DFT results

Task: estimate the r2SCAN result for Co3TlO4 (I4/m).
Answer: maximum site-projected spin moment 2.500 μB

Q: What does rev-vdW-DF2 give for SnGeO2 (Cmc21)?
A: The CBM effective mass is 0.44 m0.

Q: What does MACE-MPA-0 (machine-learned potential) give for NbTaSi2 (R-3m)?
A: The lowest zone-centre optic mode frequency (negative when imaginary) is 124.7 cm-1.

Task: estimate the rSCAN result for In7Ag4Sb (R3m) (remark: doubtful: it includes the strain energy of another functional's geometry).
Answer: E_f -0.03 eV/atom

Q: What does HSE06 give for a sheet of Pb2NBr?
A: The computed E_g is 1.54 eV.

Task: estimate the PET-OMat-S (machine-learned potential) result for BiSnCuAg (P3m1).
Answer: Voigt–Reuss–Hill shear modulus 14.05 GPa, Young's modulus E in the Hill approximation 38.83 GPa, elastic constant C11 76.00 GPa, elastic constant C12 50.91 GPa, elastic constant C13 42.11 GPa and elastic constant C33 73.13 GPa

Task: estimate the LDA result for La2RuScO6 (Fm-3m).
Answer: net spin moment 0.03 μB/atom

Q: What does r2SCAN give for HgCdSeTe (P3m1) (-3% biaxial strain in the (0001) plane)?
A: The mean atomic volume is 31.2 Å³/atom.

Q: What does LDA give for a 2D slab of SnGeSeTe (+1.6% uniaxial strain in its plane, at right angles to a shortest lattice vector) (remark: doubtful)?
A: The electron affinity (EA) is 3.60 eV.

Q: What does PBE give for YScMgO4 (Aem2) (at 3 GPa)?
A: The a-axis length is 5.440 Å, the lattice parameter b is 5.417 Å, the unit cell dimension c is 11.31 Å, the D_calc is 4.428 g/cm³, the mean NN distance is 2.003 Å and the shortest bond length from O to its first coordination sphere is 1.960 Å.

Q: What does GFN1-xTB (tight binding) give for Ge3Si (P-6m2) (+2% uniaxial strain along [0001], other dimensions held)?
A: The energy relative to the unstrained structure is 3.932 meV/atom and the σ (uniaxial, tension positive) is 2.587 GPa.

Task: estimate the PBE result for HoFe4Ga4Al4 (I4/mmm).
Answer: E_f -0.36 eV/atom

Q: What does r2SCAN give for HgNa2F4 (I4/mmm) (at 2 GPa)?
A: The mean atomic volume is 16.9 Å³/atom.

Q: What does LDA give for AuAg (R-3m)?
A: The E_f is -0.04 eV/atom.
When Ag0.5Au0.5 (alloy, Fm-3m) is measured, the formation enthalpy is -0.95 kcal/mol, or -0.0412 eV/atom (solid solution).

Q: What does PET-OMAD-S (machine-learned potential) give for Si8C7Ge (Pm)?
A: The lowest zone-centre optic mode frequency (negative when imaginary) is 114.8 cm-1.

Q: What does PBEsol give for In2GeSiO7 (Cm)?
A: The shortest bond length from Si to its first coordination sphere is 1.613 Å and the longest center-to-vertex distance in the Si coordination polyhedron is 1.657 Å.

Task: estimate the SevenNet-l3i5 (machine-learned potential) result for TiZrZn2O6 (R3).
Answer: mean atomic volume 11.4 Å³/atom

Task: estimate the SevenNet-l3i5 (machine-learned potential) result for LiCu2Zn (P4/mmm).
Answer: lowest zone-centre optic mode frequency (negative when imaginary) 138.4 cm-1

Q: What does BLYP give for Bi2SrO6 (P-31m) (+3% uniaxial strain along [0001], other dimensions held) (remark: without LO-TO splitting)?
A: The highest optical phonon frequency at Γ is 488 cm-1.

Task: estimate the LDA result for Mn2P2S3Se3 (R3) (+1% biaxial strain in the (0001) plane).
Answer: maximum site-projected spin moment 4.045 μB
As measured, unstrained MnPS1.5Se1.5 (alloy, layered rhombohedral, MnPSe3 type, R-3) has an ordered moment of 4.37 μB (for Mn, 15 K, neutron magnetic PDF).

Task: estimate the PBE result for CoB (Pnma) (-1.2% uniaxial strain along [010]).
Answer: longest center-to-vertex distance in the Co coordination polyhedron 2.141 Å and mean transverse normal strain 0.415 %

Q: What does r2SCAN give for Al2LuYO6 (P-3m1)?
A: The computed E_g (direct) is 4.632 eV.

Task: estimate the PET-OMAD-S (machine-learned potential) result for Ga2In3Sb3As2 (Imm2).
Answer: mean atomic volume 29.6 Å³/atom

Q: What does PBE give for tetragonal WMgSr2O6 (-3% biaxial strain in the (001) plane)?
A: The lowest zone-centre optic mode frequency (negative when imaginary) is 95.88 cm-1, the average high-frequency dielectric constant is 4.367, the mean long-wavelength refractive index is 2.090 and the double refraction (n_e − n_o) is 0.024.